First-principles data

Task: estimate the r2SCAN meta-GGA result for BaVBiO6 (No. 149).
Answer: unit cell dimension a 5.358 Å, cell length c 5.669 Å, mass per unit volume 5.811 g/cm^3 and mean distance to the closest neighbouring atom 2.003 Å

Q: What does r2SCAN meta-GGA give for ZnAl3 (Cmmm)?
A: The unit cell dimension a is 5.593 Å, the b lattice parameter is 7.997 Å, the cell length c is 2.797 Å, the mass per unit volume is 3.884 g/cm^3 and the mean distance to the closest neighbouring atom is 2.796 Å.

Task: estimate the r2SCAN meta-GGA result for MgZnS2 (R3m).
Answer: unit cell dimension a 3.900 Å, cell length c 19.17 Å, mass per unit volume 3.034 g/cm^3, mean distance to the closest neighbouring atom 2.361 Å and shortest Zn nearest-neighbor distance 2.332 Å

Task: estimate the r2SCAN meta-GGA result for YScIn2N4 (No. 12) ((001) in-plane biaxial strain of +2.4%).
Answer: unit cell dimension a 11.03 Å, b lattice parameter 3.417 Å, cell length c 5.721 Å, mass per unit volume 6.607 g/cm^3, mean distance to the closest neighbouring atom 2.267 Å and minimum first-shell coordination distance d_min of In 2.244 Å

Task: estimate the r2SCAN meta-GGA result for Ca2V2O7 (C2/m).
Answer: unit cell dimension a 7.221 Å, b lattice parameter 9.258 Å, cell length c 4.951 Å, mass per unit volume 3.019 g/cm^3, mean distance to the closest neighbouring atom 1.815 Å and interaxial angle β in the conventional cell 102.3 deg

Q: What does r2SCAN meta-GGA give for ZrFe4Au (No. 216)?
A: The unit cell dimension a is 6.976 Å, the mass per unit volume is 10.01 g/cm^3 and the mean distance to the closest neighbouring atom is 2.596 Å.

Task: estimate the r2SCAN meta-GGA result for NbRh (No. 10) (12 GPa).
Answer: unit cell dimension a 4.787 Å, b lattice parameter 2.794 Å, cell length c 6.901 Å, mass per unit volume 10.87 g/cm^3, mean distance to the closest neighbouring atom 2.703 Å and minimum first-shell coordination distance d_min of Rh 2.695 Å

Q: What does r2SCAN meta-GGA give for WNi4 (No. 87)?
A: The unit cell dimension a is 5.683 Å, the cell length c is 3.515 Å, the mass per unit volume is 12.24 g/cm^3 and the mean distance to the closest neighbouring atom is 2.509 Å.
In experiments on it, a = 5.73, c = 3.533 Å (β, D1a MoNi4-type).

Task: estimate the r2SCAN meta-GGA result for Ge2Si3C2 (No. 160).
Answer: unit cell dimension a 3.442 Å, cell length c 61.28 Å, mass per unit volume 4.017 g/cm^3, mean distance to the closest neighbouring atom 2.047 Å, minimum first-shell coordination distance d_min of Si 1.888 Å and distance from Si to its farthest first-shell neighbor 2.397 Å

Task: estimate the r2SCAN meta-GGA result for InGa3Al2P6 (No. 25).
Answer: unit cell dimension a 3.910 Å, b lattice parameter 11.75 Å, cell length c 5.539 Å, mass per unit volume 3.679 g/cm^3 and mean distance to the closest neighbouring atom 2.378 Å

Task: estimate the rev-vdW-DF2 result for As2SSe2 (No. 166) ((0001) in-plane biaxial strain of -0.75%).
Answer: unit cell dimension a 3.723 Å, cell length c 27.69 Å, mass per unit volume 5.093 g/cm^3, mean distance to the closest neighbouring atom 2.641 Å, minimum first-shell coordination distance d_min of Se 2.623 Å and distance from Se to its farthest first-shell neighbor 2.623 Å

Q: What does HSE06 hybrid DFT give for InFeF6 (No. 2) (under uniaxial strain of -0.5% in the [11-20] direction) (remark: doubtful: two programs disagree under PBEsol)?
A: The unit cell dimension a is 5.443 Å and the b lattice parameter is 5.455 Å.

Task: estimate the r2SCAN meta-GGA result for BaFe2Se4 (No. 87) (remark: not the ground state).
Answer: unit cell dimension a 8.138 Å, cell length c 5.352 Å, mass per unit volume 5.292 g/cm^3 and mean distance to the closest neighbouring atom 2.503 Å
As measured, it has a = 8.015, c = 5.494 Å (295 K, powder X-ray diffraction).

Q: What does r2SCAN meta-GGA give for CuZn2AlS4 (I-42m)?
A: The unit cell dimension a is 5.342 Å, the cell length c is 10.63 Å, the mass per unit volume is 3.826 g/cm^3, the mean distance to the closest neighbouring atom is 2.287 Å and the average distance between Zn and its 4 nearest neighbours is 2.332 Å.

Q: What does r2SCAN meta-GGA give for alpha-quartz SiO2 (4 GPa)?
A: The unit cell dimension a is 4.770 Å, the cell length c is 5.304 Å, the mass per unit volume is 2.864 g/cm^3, the mean distance to the closest neighbouring atom is 1.607 Å, the minimum first-shell coordination distance d_min of O is 1.607 Å and the distance from O to its farthest first-shell neighbor is 1.614 Å.
Experiment gives SiO2 (α-quartz, P3121) at ambient pressure a = 4.913, c = 5.405 Å. Experiment gives SiO2 (β-quartz (low-temperature, trigonal), P3121) at ambient pressure a density of 2.65 g/cm³ (298 K).

Task: estimate the r2SCAN meta-GGA result for wurtzite BP (No. 186) (under uniaxial strain of -1.6% in the [11-20] direction).
Answer: unit cell dimension a 3.180 Å, cell length c 5.293 Å, mass per unit volume 3.021 g/cm^3, mean distance to the closest neighbouring atom 1.942 Å, minimum first-shell coordination distance d_min of B 1.942 Å and distance from B to its farthest first-shell neighbor 1.977 Å
Experiment gives unstrained BP (sphalerite, F-43m) a density of 2.97 g/cm³ (theoretical (X-ray) density).